First-principles data

Mo<sub>4</sub>AuC<sub>2</sub>As in P-6m2, on the lattice of Ta4AuC2As by hybrid DFT (HSE06) -> theoretical band gap 0.00 eV
Pb<sub>2</sub>O<sub>3</sub> (lead sesquioxide) in P2<sub>1</sub>/c, at 12 GPa by r2SCAN50 -> theoretical band gap 4.34 eV
TaW4 in R-3m, +2% biaxial strain in the (11-20) plane by hybrid DFT (HSE06) -> theoretical band gap 0.00 eV
Ta<sub>2</sub>MoZn in P4/mmm by optB88-vdW -> theoretical band gap 0.00 eV
SrAl<sub>2</sub>O<sub>4</sub> (strontium aluminate) in C2, +0.75% biaxial strain in the (010) plane by DD-r2SCANH -> theoretical band gap 7.91 eV; vs observed: unstrained SrAl2O4 (P21): optical gap = 6.5 eV (onset of fundamental absorption in VUV spectra)
HfAu<sub>2</sub>CuZn<sub>2</sub> in C2/m by DFT (r2SCAN) -> theoretical band gap 0.00 eV
Rb<sub>2</sub>TiBr<sub>4</sub>I<sub>2</sub> in C2/m by mTASK -> theoretical band gap 2.08 eV
wurtzite aluminum phosphide by DFT-PBEsol -> theoretical band gap 1.82 eV; vs observed: AlP (F-43m): band gap = 2.45 eV (300 K, indirect absorption edge)
Sr6SiGeO2 in Imm2, at 2 GPa by revPBE0 -> theoretical band gap 1.23 eV
Mg<sub>4</sub>ZnS<sub>3</sub>Se<sub>2</sub> in R3m, -1% biaxial strain in the (0001) plane by rSCAN -> theoretical band gap 2.78 eV
VB<sub>2</sub> (vanadium diboride) in R-3m, -1.6% uniaxial strain along [0001] by hybrid DFT (HSE06) -> theoretical band gap 0.00 eV; vs observed: unstrained VB2 (P6/mmm): band gap = 0 eV (a metal, no gap)
LaAl2In3Te6 in Cm by HSEsol -> theoretical band gap 0.00 eV
Ta<sub>3</sub>GaC in Cmcm by HSE03 -> theoretical band gap 0.00 eV
BaTa<sub>2</sub>As<sub>2</sub>O<sub>11</sub> in R-3m, +2.4% biaxial strain in the (11-20) plane, other dimensions held by AM05 -> theoretical band gap 2.65 eV
Ti4CdC2P in P-6m2, on the lattice of Ti4InC2P by HISS -> theoretical band gap 0.00 eV
Cs<sub>2</sub>CuInCl<sub>6</sub> in Fm-3m by hybrid DFT (HSE06) -> theoretical band gap 1.52 eV
YAgOS in R-3m, on the lattice of YAgOSe by hybrid DFT (HSE06) -> theoretical band gap 1.83 eV
Sr<sub>2</sub>RhAuN in P4/mmm by DFT-PBEsol -> theoretical band gap 0.00 eV
Ba<sub>4</sub>SbICl<sub>4</sub> in Cm, +1.5% uniaxial strain along [010], other dimensions held by TPSSh -> theoretical band gap 2.35 eV
Ba<sub>2</sub>LaTaO<sub>6</sub> in R-3 by hybrid DFT (HSE06) -> theoretical band gap 5.16 eV
GeSi<sub>7</sub> in Cm, -1.6% biaxial strain in the (001) plane by GW (G0W0 from r2SCAN) -> theoretical band gap 1.00 eV
TaCuAg<sub>2</sub>Te<sub>4</sub> in P-42m, at 3 GPa by DFT (r2SCAN) -> theoretical band gap 1.21 eV
Pt<sub>2</sub>CuZn in Fm-3m by HSEsol -> theoretical band gap 0.00 eV
MgAs<sub>2</sub> in I4<sub>1</sub>22 by PBEsol+D3 -> theoretical band gap 0.70 eV
FrLiS in Cmcm by rMS-RPBEl -> theoretical band gap 2.47 eV
V3Mo3Au2 in R32 by DFT-PBEsol -> theoretical band gap 0.00 eV
SrFe<sub>2</sub>O<sub>6</sub> in P-31m, on the lattice of SrRu2O6 by OFR2 -> theoretical band gap 0.37 eV
LaScS<sub>2</sub> in P4/mmm, on the lattice of LaYS2 by hybrid DFT (HSE06) -> theoretical band gap 0.00 eV
Y<sub>2</sub>CuPd in Fm-3m by vdW-DF3-opt2 -> theoretical band gap 0.00 eV
K<sub>3</sub>TaTe<sub>4</sub> in I-43m by mBJ -> theoretical band gap 1.76 eV
Rb<sub>2</sub>WOCl<sub>5</sub> in I4mm, +0.75% uniaxial strain along [001] by hybrid DFT (HSE06) -> theoretical band gap 0.00 eV
Ga<sub>4</sub>Al<sub>2</sub>P<sub>5</sub>Sb in P3m1, on the lattice of Ga4Al2As5Sb by DFT (r2SCAN) (remark: doubtful: the gap is so narrow that the bands may be crossed or inverted) -> theoretical band gap 0.04 eV